{"formula": "BaPbN2C2S2Cl2", "sg": "Pm, no. 6", "xc": "HSE06", "calculated band gap E_g [eV]": 3.82}
{"formula": "WMo5(100)", "sg": "P2/m, no. 10", "case": "5.4 Å film", "xc": "PBEsol", "electronic DOS in a window of about ±0.2 eV centered on the Fermi energy [states/eV per atom]": 1.224}
{"formula": "hexagonal La2O3", "case": "Ba_La, 1 in 12", "xc": "WC", "net spin magnetic moment per cell [μ_B]": 0.991, "largest single-site spin moment (m_max) [μ_B]": 0.089}
{"formula": "fluorite-type SrCl2", "xc": "r2SCAN", "mean atomic volume [Å³ per atom]": 28.5, "experimental value": "volume 28.30 Å³/atom (diffraction)"}
{"formula": "Al2NP", "sg": "R3m", "case": "(11-20) surface, 8.6 Å film", "xc": "PBE", "remark": "doubtful: it includes the strain energy of another functional's geometry", "surface formation energy [J/m^2]": 0.43}
{"formula": "GaAl2As2Sb", "sg": "P3m1", "case": "(11-20) surface, 6.2 Å film", "xc": "PBEsol", "surface formation energy [J/m^2]": 0.69}
{"formula": "chalcopyrite CdSnAs2", "sg": "I-42d", "case": "(110) surface, 8.6 Å film", "xc": "PBEsol+D3(BJ)", "conduction band minimum below the vacuum level [eV]": 4.32, "experimental value": "CdSnAs2 (I-42d): electron affinity 4.9 eV"}
{"formula": "Ta3NbGe2Se2", "sg": "C2, no. 5", "xc": "PET-MAD-S 1.6 (machine-learned potential)", "ΔE_f [eV per atom]": -0.44}
{"formula": "Zn2Cd2Se3Te", "sg": "P3m1, no. 156", "case": "Al_Cd (next to 3 Se and 1 Te), 25% Al", "xc": "PBEsol", "calculated gap between the highest occupied and lowest unoccupied levels [eV]": 0.000}
{"formula": "Cd2HgZnS4", "sg": "P3m1, no. 156", "case": "As_S (next to 3 Cd and 1 Hg), 25% As", "xc": "PBEsol", "length of lattice vector a [Å]": 3.982, "unit cell dimension c [Å]": 13.91, "average of the 4 shortest interatomic distances from the doping site [Å]": 2.605, "ΔV_atom/V_atom [%]": 1.396}
{"formula": "Zr2FeCo3", "sg": "R-3m, no. 166", "case": "Na_Zr, 25% Na", "xc": "PBEsol", "electronic DOS in a window of about ±0.4 eV centered on the Fermi energy [states/eV per atom]": 1.105, "near-E_F spin polarization [%]": -33.53, "net spin magnetic moment per cell [μ_B]": 8.269, "largest single-site spin moment (m_max) [μ_B]": 2.206}
{"formula": "delafossite AgInO2", "case": "P_O, 1 in 14", "xc": "PBEsol", "net spin magnetic moment per cell [μ_B]": 1, "largest single-site spin moment (m_max) [μ_B]": 0.218}
{"formula": "Sc4AlInN6", "sg": "C2, no. 5", "xc": "PBE", "length of lattice vector a [Å]": 5.508, "lattice constant b [Å]": 9.542, "unit cell dimension c [Å]": 5.467}
{"formula": "V2MoO8", "sg": "Cm, no. 8", "case": "ultrathin sheet, 2 layers", "xc": "LDA", "calculated band gap E_g [eV]": 0.63}
{"formula": "Bi4S3Se3", "sg": "Pm", "case": "sheet, 2 layers", "xc": "r2SCAN+rVV10", "remark": "doubtful", "IP [eV]": 5.56}
{"formula": "Ba2PbAs2O8", "sg": "P1", "xc": "SevenNet-0 (machine-learned potential)", "shear modulus (VRH average) [GPa]": 18.98, "isotropic Young's modulus in the Voigt–Reuss–Hill (VRH) scheme [GPa]": 48.19, "maximum zone-centre vibrational frequency of the computational cell [cm-1]": 816.0, "enthalpy of mixing ΔH_mix from the C2 end members Pb3As2O8 and Ba3As2O8 [meV/atom]": 1.9, "Poisson's ratio ν_H in the Hill approximation": 0.270, "v_L (polycrystal) [km s⁻¹]": 3.238}